DFT results

- CuBiW2O8 in P1: DFT (PBEsol) atomic volume 13 Å^3/atom [lab value: volume 13.12 Å³/atom (diffraction)]
- In₄Al₂NSb₅ in No. 6: rev-vdW-DF2 atomic volume 30 Å^3/atom
- Ta₃TiCo₂ in No. 42: vdW-DF3-opt2 atomic volume 15 Å^3/atom
- Ti₄CN₃ in No. 65: DFT (PBEsol) atomic volume 9 Å^3/atom
- wurtzite germanium carbide: PET-OMAD-S (machine-learned potential) atomic volume 12 Å^3/atom
- Ti₈NbVCo₂ in No. 139, (001) biaxial strain, ε = +2%: DFT (PBEsol) atomic volume 15 Å^3/atom
- TaSi2C3 in P3m1: HSE06 hybrid DFT atomic volume 12 Å^3/atom
- Mg2AsCl in P4/mmm: vdW-DF2 atomic volume 22 Å^3/atom
- rock-salt SrO in Fm-3m, at 8 GPa: rigid-ion Morse (force field) atomic volume 16 Å^3/atom [lab value: SrO (Fm-3m) at ambient pressure: volume 17.19 Å³/atom (298 K, diffraction)]
- VMo₂ in No. 139: r2SCAN meta-GGA atomic volume 15 Å^3/atom
- MgCdZnS₃ in No. 186: PET-OMAD-S (machine-learned potential) atomic volume 22 Å^3/atom
- ScTeSe in Cm: HSE06 hybrid DFT atomic volume 24 Å^3/atom
- B19 WIr, (100) biaxial strain, ε = -1.5%: MS1 atomic volume 14 Å^3/atom [lab value: unstrained WIr (Pmma): volume 14.78 Å³/atom (diffraction)]
- SrZn₂SiAs in No. 107: r²SCAN+rVV10 atomic volume 20 Å^3/atom
- Ni₂Ga₂Sn in No. 164, (0001) biaxial strain, ε = -1.5%: CHGNet 0.3.0 (machine-learned potential) atomic volume 16 Å^3/atom
- vanadium aluminium carbide MAX phase: TM atomic volume 12 Å^3/atom
- Al2SnSe in I-42d, +1% biaxial strain in the (110) plane: r2SCAN meta-GGA atomic volume 27 Å^3/atom
- RbNaZn₂As₂ in No. 99: HSE06 hybrid DFT atomic volume 25 Å^3/atom
- AlB2PAs2 in Imm2: PET-MAD-S 1.6 (machine-learned potential) atomic volume 16 Å^3/atom
- LaAlGa₂O₆ in No. 148: DFT (PBEsol) atomic volume 12 Å^3/atom
- ZnS (zinc monosulfide) in No. 186, (0001) biaxial strain, ε = +1%: r²SCAN+D3(BJ) atomic volume 20 Å^3/atom [lab value: unstrained ZnS (16-layer polytype, P63mc): volume 19.78 Å³/atom (diffraction)]
- MgS (magnesium monosulfide) in No. 160: r²SCAN+D4 atomic volume 22 Å^3/atom [lab value: MgS (Fm-3m): volume 17.61 Å³/atom (diffraction)]
- SbPSe in Immm: HSE06 hybrid DFT atomic volume 23 Å^3/atom
- InSnSb in No. 156, uniaxial strain ε = +1.5% along [0001]: LAK atomic volume 34 Å^3/atom
- SrCd2Ga2 in I4/mmm: DFT (PBEsol) atomic volume 23 Å^3/atom
- MgLaNi2Ge2 in P-3m1: GAM atomic volume 18 Å^3/atom
- orthorhombic caesium lead bromide, uniaxial strain ε = +0.8% along [010]: r2SCAN meta-GGA atomic volume 39 Å^3/atom [lab value: unstrained CsPbBr3 (Pnma): volume 39.83 Å³/atom (diffraction)]
- Mg₃Zn₂In in No. 123: r2SCAN meta-GGA atomic volume 19 Å^3/atom
- In₃AlN₂As₂ in No. 160: r2SCAN meta-GGA atomic volume 20 Å^3/atom
- MgTiIrGa in No. 216: r2SCAN meta-GGA atomic volume 15 Å^3/atom
- HfPdAgGa in No. 216: MACE-MPA-0 (machine-learned potential) atomic volume 17 Å^3/atom
- wolframite-type NiMoO4 in P2/c, -2.4% uniaxial strain along [100]: HSE06 hybrid DFT (remark: not the ground state) atomic volume 10 Å^3/atom